First-principles data

Within LDA, Al<sub>2</sub>GaN<sub>8</sub>Nb<sub>3</sub> (space group No. 6) is found to have a hole mass (harmonic mean over directions) of 1.296 m_e and an energy of mixing from Ga3Nb3N8 and Al3Nb3N8 in the P-6 structure of 0.013 meV/atom.
Within HSE06@PBE, a 2D sheet of orthorhombic germanium(II) sulfide (4 layers) is found to have an ionization potential of 5.2 eV. In the lab, GeS (orthorhombic (GeS-type, Pnma)) shows an ionisation energy of 5.7 eV (photoemission).
Within PBE, hafnium(IV) oxide (space group No. 29) is found to have a lattice constant a of 5.294 Å, a lattice constant b of 5.069 Å and a lattice constant c of 5.101 Å.
ordered TaAs<sub>0.5</sub>P<sub>0.5</sub>(010) (space group No. 44) (6.8 Å film) was studied in PBE, where its density of states within about 0.2 eV of the Fermi level equals 0.539 states/eV per atom.
Within r2SCAN+D3(BJ), a 2D sheet of HfS<sub>2</sub>Se<sub>2</sub>Sn (space group No. 10) (2 layers) is found to have a mean distance to the nearest neighbour of 2.597 Å, a height between the outermost atoms of 9.321 Å and a mean spacing of the layers of 6.128 Å.
Within vdW-DF-C09, o-zirconium ruthenium phosphide(010) (3.9 Å film) is found to have a density of states within about 0.2 eV of the Fermi level of 0.779 states/eV per atom.
Within optB88-vdW, a 2D sheet of InSb<sub>3</sub>SeTe<sub>5</sub> (space group No. 6) (1 layer) (remark: doubtful) is found to have an electron affinity of 4.9 eV.
ClFLi<sub>2</sub>(110) (space group No. 123) (21.2 Å film) was studied in r2SCAN, where its surface energy equals -0.3 J/m².
Within WC, ordered Ti<sub>0.5</sub>Hf<sub>0.5</sub>Se<sub>2</sub> (space group No. 164) is found to have a density of states within about 0.4 eV of the Fermi level of 0.232 states/eV per atom.
CuW(001) (space group No. 67) (8.0 Å film) was studied in PBE (remark: doubtful: it includes the strain energy of another functional's geometry), where its surface energy equals 3.6 J/m².
The neutral silicon vacancy (V<sub>Si</sub>) (next to 4 Hf, 2 Pt and 4 Si) in HfPtSi<sub>2</sub> (space group No. 26) (32-atom cell) was studied in r2SCAN, where its mean outward shift of the defect site's first shell of neighbours equals -0.037 Å and its largest shift of a host atom equals 0.095 Å.
Within PBE, the neutral nitrogen vacancy (V<sub>N</sub>) (next to 1 Al and 3 B) in AlBN<sub>2</sub> (space group No. 156) (under -1% of biaxial strain in the (0001) plane, 36-atom cell) is found to have a theoretical gap between filled and empty levels of 0.000 eV.
Within PBE+D4, Ga<sub>2</sub>NP(100) (space group No. 31) (3.5 Å film) (remark: doubtful: it includes the strain energy of another functional's geometry) is found to have a surface energy of 0.8 J/m².
Within PBEsol, B2 AgCd is found to have a lattice constant a of 3.313 Å, a density of 10.06 g/cm³, a mean distance to the nearest neighbour of 2.869 Å and a shortest distance between two atoms of 2.869 Å. Measurements on it find a = 3.33 Å (β', B2, phase below 210 °C).
CoFeNi (space group No. 107) was studied in PBE, where its lattice constant a equals 2.491 Å and its lattice constant c equals 10.83 Å.
Within PBEsol, Co<sub>4</sub>MoNb (space group No. 216) is found to have a density of states within about 0.4 eV of the Fermi level of 1.701 states/eV per atom.
Within PET-MAD-S 1.6+D3(BJ) (machine-learned potential), the (10-10) surface of wurtzite GaN (space group P63mc) (5.6 Å film) is found to have a surface energy of 1.9 J/m².
Within SevenNet-0+D3(BJ) (machine-learned potential), ordered CdGe<sub>0.5</sub>Si<sub>0.5</sub>O<sub>3</sub> (space group No. 146) is found to have a bulk modulus of 165 GPa.
The (010) surface of PtPdGe2 (space group Pmc21) (18.8 Å film) was studied in PBE, where its density of states within about 0.2 eV of the Fermi level equals 0.454 states/eV per atom.
Within LDA, neutral hydrogen at an interstitial site (H<sub>i</sub>) in L12 FeNi<sub>3</sub> (space group No. 221) (32-atom cell) (remark: doubtful) is found to have a density of states within about 0.4 eV of the Fermi level of 0.955 states/eV per atom.
Within PBEsol, chalcopyrite magnesium silicon arsenide(110) (6.3 Å film) is found to have an ionization potential of 5.1 eV.
Pb3Zr2TiO9 (space group Cm) was studied in PBE, where its formation energy equals -2.4 eV per atom.
Neutral antisite scandium on the aluminum sublattice (Sc<sub>Al</sub>) (site 4 of 7) in ordered Sc<sub>0.125</sub>Al<sub>0.875</sub>N (space group No. 6) (32-atom cell) was studied in LDA, where its theoretical widest gap near the Fermi level equals 3.849 eV and its theoretical gap between filled and empty levels equals 3.849 eV.
lithium metagallate(100) (space group No. 33) (10.8 Å film) was studied in HSE06, where its theoretical smallest direct gap equals 3.595 eV. Measurements on bulk LiGaO2 (orthorhombic, Pna21) find a band gap of 5.6 eV.